Calculated properties

Within r2SCAN, the (110) surface of chalcopyrite CdGeAs2 in I-42d (4.2 Å film) is found to have an ionization potential of 5.54 eV.

Within PBEsol, Li3Sb(110) in Fm-3m (d_slab = 11.5 Å) is found to have an ionization potential of 4.00 eV. As measured, Li3Sb (α, Na3As type, P63/mmc) has an ionisation energy of 3.9 eV (photoemissive threshold).

The (001) surface of SrMgO2 in Pnma (10.8 Å film) was studied in PBEsol, where its ionization potential equals 5.60 eV.

Within LDA, an atomically thin sheet of δ-GaSe (4-layer) (remark: doubtful) is found to have an ionization potential of 5.46 eV. In experiments on GaSe (phase not stated), the ionisation energy is 5.4 eV.

Within LDA, In2GaP3(010) in Imm2 (d_slab = 6.1 Å) is found to have an ionization potential of 5.19 eV.

MgSiO3(100) in C2/m (d_slab = 6.3 Å) was studied in HSE06@PBE, where its ionization potential equals 9.10 eV.

A sheet of BiSbSeTe2 in P21/m (2 layers) was studied in LDA, where its ionization potential equals 5.07 eV.

Within RPBE, the (010) face of scotlandite (PbSO3) (d_slab = 5.3 Å) is found to have an ionization potential of 5.91 eV.

Within PBEsol, AlN(10-10) (d_slab = 16.3 Å) is found to have an ionization potential of 5.71 eV. Experimentally, AlN (P63mc) has an ionisation energy of 9.5 eV (air-exposed epitaxial film, unchanged after sputter and anneal, synchrotron ARUPS).

The (10-10) surface of Li4SrP2 in R-3m (6.1 Å film) was studied in PBE, where its ionization potential equals 2.96 eV.

beta-Sn3N4(0001) (d_slab = 5.2 Å) was studied in HSE06, where its ionization potential equals 6.33 eV. Experimentally, Sn3N4 (Fd-3m) has an ionisation energy of 5.9 eV (film).

Within optB88-vdW, the (001) face of hydrophilite (CaCl2) (d_slab = 4.1 Å) is found to have an ionization potential of 8.01 eV.

Within PBEsol, ordered Cs0.5K0.5HF2(100) in I422 (d_slab = 14.8 Å) (remark: doubtful: the cells may differ in a second way, such as a distortion that only some of them made, so their differences needn't come from the stated change) is found to have an ionization potential of 7.58 eV.

The (010) surface of SnGeO4 in Cmmm (6.6 Å film) was studied in PBEsol, where its ionization potential equals 7.72 eV.

Within HSE06, ordered ZnS0.75Se0.25(11-20) in P3m1 (d_slab = 7.7 Å) is found to have an ionization potential of 6.71 eV.

Within vdW-DF-C09, an atomically thin sheet of BP in P6_3/mmc (2-layer) is found to have an ionization potential of 5.36 eV.